Computed values

| compound | space group | case | method | remark | result | measured |
|---|---|---|---|---|---|---|
| ZnPd₂Hf₃ | P4mm | - | HSE | doubtful: it includes the strain energy of another functional's geometry | formation energy -0.6 eV per atom | - |
| SnSiGe₂ | Pmm2 | at 1.5 GPa | HSEsol | - | calculated smallest direct gap 0.616 eV | - |
| InAlGa2As4 | Amm2 | - | DD-r²SCANH | - | calculated smallest direct gap 1.286 eV | - |
| YLa₂Mg | P4mm | biaxially strained by -0.8% in the (001) plane | LDA | - | density of states within about 0.2 eV of the Fermi level 1.211 states/eV per atom; mean Fermi velocity 2.872 10⁵ m/s; energy relative to the unstrained cell 0.444 meV/atom; mean in-plane stress, positive in tension -0.250 GPa | - |
| MgLu2GeO6 | R3 | +2.4% biaxial strain in the (0001) plane | r²SCAN | - | volume 11 Å³ per atom | - |
| GaRuSr₂ | R3m | - | GGA-PBEsol | - | volume 32 Å³ per atom | - |
| Ba₅TeSe₄ | Immm | - | r²SCAN | - | volume 38 Å³ per atom | - |
| fluorite-type cobalt disilicide | Fm-3m | - | HSE03 | - | volume 12 Å³ per atom | volume 12.87 Å³/atom (diffraction) |